Calculated properties

IrRhO4 (space group Cmmm, no. 65) ((100) plane strained biaxially by +1%) was studied in PET-MAD-S 1.6 (machine-learned potential), where its volume equals 10.7 Å³/atom. Mg3Sr (space group P63/mmc, no. 194) ((0001) plane strained biaxially by +2.25%) was studied in r2SCAN, where its volume equals 31.1 Å³/atom. TlCsF3 (space group Pm-3m, no. 221) was studied in PBEsol, where its volume equals 21.1 Å³/atom. FeCrAs (space group P-62m, no. 189) was studied in SevenNet-0 (machine-learned potential) (remark: not the ground state), where its volume equals 13.0 Å³/atom. Within PBE, CuGaPCl (space group I212121) (-1.5% biaxial strain in the (001) plane) is found to have a volume of 21.5 Å³/atom. Within PET-OMat-S (machine-learned potential), TaCuAgPt (space group Pmmm, no. 47) is found to have a volume of 16.2 Å³/atom. Al6Ni2PtRh3 (space group P4mm, no. 99) was studied in r²SCAN+rVV10, where its volume equals 12.9 Å³/atom. Within MACE-MPA-0 (machine-learned potential), Zn2La (space group Imma, no. 74) is found to have a volume of 22.8 Å³/atom. As measured, it has a volume of 23.00 Å³/atom (diffraction). NbV4N5 (space group R-3m, no. 166) was studied in PBEsol, where its volume equals 8.9 Å³/atom. TaTiSi2 (space group Immm, no. 71) was studied in PBE, where its volume equals 15.3 Å³/atom. AlGa2N3 (space group P3m1, no. 156) ((10-10) plane strained biaxially by +1.2%) was studied in PET-OMAD-S (machine-learned potential), where its volume equals 11.3 Å³/atom. Within PBEsol, Al2YbLaO6 (space group P-3m1, no. 164) is found to have a volume of 12.2 Å³/atom. Within PBEsol, HfGeTi2O8 (space group P2, no. 3) is found to have a volume of 11.8 Å³/atom. HfZr3O8 (space group P-4m2, no. 115) ((001) plane strained biaxially by +1.5%) was studied in PBEsol, where its volume equals 11.3 Å³/atom. Within r²SCAN+SOC, Bi2Th (space group P4/nmm, no. 129) (at p = 1 GPa) is found to have a volume of 31.7 Å³/atom. Experimentally, Bi2Th (P4/nmm) at ambient pressure has a volume of 31.27 Å³/atom (diffraction). TaC (space group P63/mmc) was studied in PBE, where its volume equals 13.1 Å³/atom. In experiments on TaC (Fm-3m), the volume is 11.04 Å³/atom (diffraction). NbTaC2 (space group P4/mmm, no. 123) ((110) plane strained biaxially by +1.5%) was studied in LDA, where its volume equals 11.2 Å³/atom. Within PBEsol, ScGaO3 (space group Pm-3m) is found to have a volume of 13.0 Å³/atom. PtAg3 (space group Pm-3m, no. 221) ((001) plane strained biaxially by +0.75%) was studied in PBEsol, where its volume equals 16.2 Å³/atom. Zr3WMo2N6 (space group P3m1) (at 10 GPa) was studied in PET-MAD-S 1.6 (machine-learned potential), where its volume equals 10.8 Å³/atom. Within PW91, VHf2 (space group P-6m2, no. 187) is found to have a volume of 19.5 Å³/atom. Within GFN1-xTB (tight binding), NbMo3S8 (space group Pmm2, no. 25) is found to have a volume of 17.3 Å³/atom. Ta3N5 (space group Cmcm, no. 63) was studied in PET-OMat-S (machine-learned potential), where its volume equals 13.0 Å³/atom. In experiments on it, the volume is 12.82 Å³/atom (diffraction). Within LAK, hexagonal-diamond Ge ((0001) plane strained biaxially by +2.4%) is found to have a volume of 25.4 Å³/atom. As measured, unstrained Ge (Fd-3m) has a volume of 22.63 Å³/atom (diffraction). PbSiGe6 (space group Amm2, no. 38) (+0.8% uniaxial deformation along [010]) was studied in PET-OMat-S (machine-learned potential), where its volume equals 25.8 Å³/atom. Within r2SCAN, zinc-blende AlP (space group F-43m) (+2.25% biaxial strain in the (001) plane) is found to have a volume of 21.0 Å³/atom. Within PET-OMat-S+D3(BJ) (machine-learned potential), GeSi5N8 (space group Pm) is found to have a volume of 10.8 Å³/atom. GeHf2C2Sn (space group P3m1, no. 156) was studied in PBE, where its volume equals 18.9 Å³/atom. NbWC2 (space group P-6m2) was studied in PBEsol, where its volume equals 12.4 Å³/atom. Within r2SCAN, GaInSeTe (space group Ima2, no. 46) ((001) plane strained biaxially by +1.5%) is found to have a volume of 29.1 Å³/atom. Within PBEsol, VNb (space group Pm-3m, no. 221) is found to have a volume of 15.3 Å³/atom. Within PBE, Co2FeSi (space group Fm-3m) is found to have a volume of 11.1 Å³/atom.